[r²SCAN] TiSiC2(010) (space group Pmc2_1), 11.9 Å film: ionization potential = 3.6 eV
[GGA-PBEsol] Fe5Sn (space group C2/m), (100) surface, 14.3 Å film: density of electronic states g(E) within roughly 0.2 eV on either side of the Fermi level = 0.786 states/eV per atom, spin polarisation near the Fermi level = -25.73 %, maximum local spin moment = 2.506 μ_B
[HSE] Sr2SnO4 (space group Cmce), H_O (4-fold site), 1 in 16: calculated largest energy gap near the Fermi level = 4.021 eV, calculated electronic gap between occupied and empty levels = 0.000 eV; vs experiment: undoped Sr2SnO4 (Cmce): optical gap = 4.6 eV (roughly, at an unstated temperature, by optical absorption)
[r²SCAN] W2As3 (space group C2/m), Co substituting for W (6-fold site), 1 in 12: energy of substitution = 0.6 eV
[PET-MAD-S 1.6 (machine-learned potential)] Hf2Ti4BiSb (space group P-1): transverse wave speed c_T in a polycrystalline solid = 2.058 km s⁻¹, Θ_D (elastic) = 253.2 K
[GGA-PBEsol] LiCu2AgCl4 (space group I-4): m_e* = 0.31 m0
[HSE] scheelite-type CaMoO4 (space group I41/a), Ta substituting for Ca, 1 in 4: calculated largest energy gap near the Fermi level = 1.853 eV, calculated electronic gap between occupied and empty levels = 0.691 eV, total spin magnetic moment of the cell = 2.991 μ_B, maximum local spin moment = 0.837 μ_B; vs experiment: undoped CaMoO4 (tetragonal scheelite, I41/a): band gap = 3.79 eV (powder, UV-vis diffuse reflectance)
[HSE] CsZnAs (space group C2/m) (remark: doubtful): hole conductivity effective mass (directional harmonic mean) = 0.335 m0
[HSE] MnIr5(010) (space group Cmmm), 5.7 Å film: magnetization M = 0.4 μ_B/atom
[r²SCAN] Ca3HfSn2N6 (space group C2/m): ΔE_f = -1.0 eV atom⁻¹
[GGA-PBEsol] Zn2In3 (space group P63/mmc), Cd substituting for In (10-fold site), 1 in 18: energy of substitution = 0.1 eV
[HSE] K2TlBr3(010) (space group Immm), 6.5 Å film: ionization potential = 6.3 eV
[EAM (force field)] TiTaCu (space group P4/nmm): volume per atom = 16 Å3/atom
[MS0] In2S (space group R-3m), Tl_In (3-fold site), 1 in 16 (remark: doubtful: it includes the strain energy of another functional's geometry): energy of substitution = 0.1 eV
[r²SCAN] Zr4SnPN2 (space group P-6m2), (11-20) surface, 6.7 Å film: average nearest-neighbor distance = 2.328 Å, slab thickness d between the centres of the outermost atoms = 5.520 Å, smallest interatomic separation = 2.117 Å
[optB86b-vdW] Cr3N2 (space group R-3c), C_i^×, 40-atom cell (remark: doubtful: the average over energy may be far from the value at the Fermi level itself, and can even change the other way): density of electronic states g(E) within roughly 0.4 eV on either side of the Fermi level = 0.972 states/eV per atom
[PET-MAD-S 1.6 (machine-learned potential)] Sc3PdGa2 (space group P4/mmm), (101) surface, 6.3 Å film: surface formation energy = 1.5 J m⁻²
[GGA-PBEsol] Ti6TaIn5(010) (space group Cmmm), 13.1 Å film: surface formation energy = 1.4 J m⁻²
[mBJ] MgInAlO4 (space group Cm), Si_Al (4-fold site), 1 in 4: total spin magnetic moment of the cell = 1 μ_B, maximum local spin moment = 0.197 μ_B
[HSE] Ce4N2Se3 (space group C2/c) (remark: doubtful: it includes the strain energy of another functional's geometry): ΔE_f = -2.3 eV atom⁻¹
[HSE] BaCuSe2 (space group P4/nmm) (remark: doubtful: it includes the strain energy of another functional's geometry): ΔE_f = -1.2 eV atom⁻¹
[HISS] In2Si2O7 (space group C2/m), Ti_In, 1 in 8: calculated electronic gap between occupied and empty levels = 3.744 eV, total spin magnetic moment of the cell = 1 μ_B, maximum local spin moment = 0.802 μ_B
[PBEsol+U] zinc-blende ZnO, Pt_Zn, 1 in 16 (remark: doubtful: the cell's symmetry or starting geometry may have kept it from a lower structure): calculated electronic gap between occupied and empty levels = 0.000 eV
[HSE] Ra2VNbO6 (space group Fm-3m) (remark: not the ground state): maximum local spin moment = 1.622 μ_B